Ga<sub>2</sub>ZnGeN<sub>4</sub> (#31) | HSE06 | computed energy band gap: 3.19 eV; vs experimental value: Ga2ZnGeN4 (alloy, P63mc): band gap = 3.02 eV
Cs2HgGeTe4 (C2/c) | r2SCAN+rVV10 | incompressibility: 17 GPa
M'-YTaO4 (P2/c) | PBE0 | computed energy band gap: 6.53 eV; vs experimental value: optical gap = 5.1 eV (at an unstated temperature, from absorption and luminescence, on a powder)
Ni<sub>5</sub>Si<sub>3</sub> (#15) | r2SCAN, from the Fermi surface | ⟨ħω_p⟩: 3.56 eV
Sn<sub>19</sub>Zn<sub>4</sub>Ba<sub>4</sub> (#217) | r2SCAN | V/N: 30.9 Å³ per atom
Si<sub>2</sub>O (#194) | r2SCAN+D4 | crystal density: 2.27 g/cm^3 | ΔE vs. competing phases: 406 meV per atom | electronic density of states at the Fermi level N(E<sub>F</sub>): 0.09 per eV per atom
MnGeO<sub>4</sub> (#65) | hybrid HSE06, Reuss's bound at 300 K | K<sub>R</sub> (300 K, HSE06): 243.6 GPa
Zr<sub>2</sub>RbN<sub>3</sub> (#164), temperature: 300, bands: hse06, carriers: electrons, doping: 19 | phonons at Γ and the response to a field (r2SCAN) | ε<sub>static</sub> as supplied to AMSET: 39.5 | effective polar-optical-phonon (POP) energy: 60 meV
MoKSbO<sub>5</sub>(010) surface (#14) | r2SCAN+rVV10 | γ<sub>surf</sub>: 0.48 J m-2
CuAl3Se (P-3m1) | r2SCAN | G: 22 GPa | Young's modulus: 56 GPa
AlBe<sub>3</sub>AgCu<sub>5</sub> (#99), spin-orbit: if heavy | anisotropic Eliashberg theory in r2SCAN | T<sub>c</sub> (anisotropic Eliashberg, r2SCAN, any SOC correction included): 0.0 K
CuCaLiSiS<sub>4</sub> (#82) | r2SCAN | crystal density: 2.88 g/cm^3 | cohesive energy: 4.25 eV per atom
SrIr2O4 (Pnma) | a learned potential, quasi-harmonic to first order, on a structure that the potential relaxed and DFT didn't | MLIP-predicted c-axis CTE at 300 K: 4.1 10⁻⁶/K
NbTaNa<sub>2</sub>O<sub>4</sub> (#164), temperature: 300 | HSE06 | largest principal value of the lattice thermal conductivity tensor at 300 K (HSE06, phonon BTE): 48.23 W/mK | directionally averaged lattice thermal conductivity κ<sub>L</sub> of the isotopically pure crystal at 300 K from the HSE06 phonon BTE: 33.27 W/mK | relative weight of the four-phonon channel in the scattering of phonons that carry heat, from HSE06-based Boltzmann transport at 300 K: 6.0 % | Λ at κ<sub>cum</sub>/κ<sub>L</sub> = 0.5 (HSE06 phonon BTE, 300 K): 55.3 nm | lattice thermal conductivity along the a axis at 300 K from the Boltzmann transport equation with HSE06: 48.23 W/mK | lattice contribution to the thermal conductivity along b at 300 K (Boltzmann transport, HSE06 hybrid functional): 48.23 W/mK
BaSbI (#11) | r2SCAN+rVV10 | G: 19 GPa | Young's modulus: 47 GPa
Zn<sub>3</sub>Hg<sub>2</sub>Se<sub>5</sub> (#4) | r2SCAN+rVV10 | incompressibility: 61 GPa
Ni<sub>14</sub>GdO<sub>16</sub> (#123) | r2SCAN+U | computed energy band gap: 1.13 eV
Rh<sub>3</sub>BiS<sub>6</sub> (#163), temperature: 900, bands: hse06, carriers: holes, doping: 19 | AMSET without the carriers' screening of phonons (r2SCAN's bands fitted to HSE06's, with spin-orbit coupling) | hole mobility at 900 K (AMSET): 4 cm2/V·s | hole drift mobility along the second-best axis at T = 900 K from AMSET: 4 cm2/V·s | relative contribution of polar optical phonons to hole scattering in the pure crystal at 900 K: 98 % | Fröhlich scattering rate for holes in the pristine material at 900 K: 233.0 per ps | hole mobility at p = 10¹⁹ cm⁻³ and 900 K (AMSET): 4 cm2/V·s | AMSET electrical conductivity at 900 K for a hole concentration of 10¹⁹ cm⁻³: 8 S/cm
Ni3P2 (C2/m), (001) surface, no spin | r2SCAN | γ<sub>surf</sub>: 0.81 J m-2
rhombohedral sodium niobate(02-21) surface (#161) | r2SCAN | γ<sub>surf</sub>: 1.05 J m-2
RbBa2HfO4F (I4/mcm), (112) surface | r2SCAN | γ<sub>surf</sub>: 0.65 J m-2
Sn<sub>13</sub>Te<sub>10</sub>S<sub>3</sub> (#146), temperature: 300, bands: hse06, carriers: holes, doping: 19 | AMSET without the carriers' screening of phonons (r2SCAN's bands fitted to HSE06's, with spin-orbit coupling) | relative contribution of polar optical phonons to hole scattering in the pure crystal at 300 K: 82 % | Fröhlich scattering rate for holes in the pristine material at 300 K: 17.6 per ps | thermoelectric power from AMSET for 10¹⁹ holes/cm³ at 300 K: 160 μV K⁻¹
Ti<sub>2</sub>K<sub>2</sub>Cs<sub>4</sub>O<sub>7</sub> (#14), temperature: 300 | Boltzmann equation in PET-MAD, on a structure that the potential relaxed and DFT didn't | directionally averaged lattice contribution to the thermal conductivity at 300 K (MLFF + BTE): 0.54 W/mK | lattice thermal conductivity along the most conductive direction at 300 K from the Boltzmann transport equation with a machine-learned potential: 0.60 W/mK | lattice thermal conductivity along the least conductive direction at 300 K (BTE, machine-learned potential): 0.44 W/mK | κ<sub>L</sub>,max/κ<sub>L</sub>,min at 300 K (MLIP, BTE): 1.36 | MLIP-BTE average κ<sub>lat</sub> at 300 K with no isotope scattering: 0.54 W/mK | average phonon broadening relative to mode frequency at 300 K from the BTE with a machine-learning force field: 6.85 %
GeSiH<sub>3</sub>(40-1) surface (#12) | r2SCAN+rVV10 | γ<sub>surf</sub>: 0.12 J m-2